Calculated properties

## γ′-Fe₄C, +2% (001) biaxial strain
PET-OMat-S (machine-learned potential) results
volume: 11 A^3/atom

## cubic Laves phase SrPd₂
PET-OMat-S (machine-learned potential) results
volume: 21 A^3/atom
measured: volume 19.97 Å³/atom (diffraction)

## SrGa₂Al₂ (No. 44)
MACE-MPA-0 (machine-learned potential) results
volume: 22 A^3/atom

## 1T-MnTe2 (P-3m1)
rev-vdW-DF2 results
volume: 25 A^3/atom
measured: MnTe2 (Pa-3): volume 27.89 Å³/atom (diffraction)

## Ta₆CAsN₄ (No. 6), uniaxially strained by +3% along [100]
MACE-MPA-0 (machine-learned potential) results
volume: 13 A^3/atom

## Ga2SbCl (R-3m)
PBE results
volume: 26 A^3/atom

## elemental selenium (Se) (No. 152)
PET-MAD-S 1.6+D3(BJ) (machine-learned potential) results
remark: doubtful: it relaxed to a cell whose proportions differ from the given one's by over 8%
volume: 28 A^3/atom
measured: volume 27.10 Å³/atom (diffraction)

## Ag₂Mg₂CO (No. 160)
PBEsol results
volume: 14 A^3/atom

## TiPdAgIn (F-43m), at 4 GPa
PBEsol results
volume: 16 A^3/atom

## ordered Zn₀.₂₅Cd₀.₇₅Te (No. 215)
WC results
volume: 33 A^3/atom

## CuH4GaO4 (P2/m)
PBE+D3 results
volume: 9 A^3/atom

## YSc₂AlN₄ (No. 139)
PBEsol results
volume: 11 A^3/atom

## CuAg₇O₄ (No. 166), +1% (101̄0) biaxial strain
CHGNet 0.3.0 (machine-learned potential) results
volume: 18 A^3/atom

## metallic silver (Ag)
r2SCAN results
volume: 17 A^3/atom
measured: volume 16.87 Å³/atom (diffraction)

## LaAl₆ (No. 221)
PET-MAD-S 1.6 (machine-learned potential) results
volume: 32 A^3/atom

## BaSrHfZrO6 (P4/nmm)
SevenNet-0 (machine-learned potential) results
volume: 15 A^3/atom

## ScNaSn (No. 216)
PBEsol results
volume: 25 A^3/atom

## monoclinic zinc tungsten oxide, +0.5% (001) biaxial strain
MACE-MPA-0 (machine-learned potential) results
volume: 12 A^3/atom
measured: unstrained ZnWO4 (P2/c): volume 11.07 Å³/atom (293 K, diffraction)

## SiC (P-6m2)
non-SCC DFTB (tight binding) results
volume: 12 A^3/atom
measured: SiC (24-layer polytype, R3m): volume 10.37 Å³/atom (diffraction)

## Cu (Fm-3m), +0.8% uniaxial strain along [111]
EAM (force field) results
volume: 12 A^3/atom
measured: unstrained Cu (Fm-3m): volume 11.79 Å³/atom (293 K, diffraction)

## Al₄C₂Ge (No. 160)
rev-vdW-DF2 results
volume: 15 A^3/atom

## MgInGaSnN₄ (No. 6)
r2SCAN results
volume: 14 A^3/atom

## Li2MgSb2O7 (I4/mmm), at 12 GPa
PET-OMAD-S+D3(BJ) (machine-learned potential) results
volume: 10 A^3/atom

## VNiSi (F-43m)
SevenNet-l3i5 (machine-learned potential) results
volume: 14 A^3/atom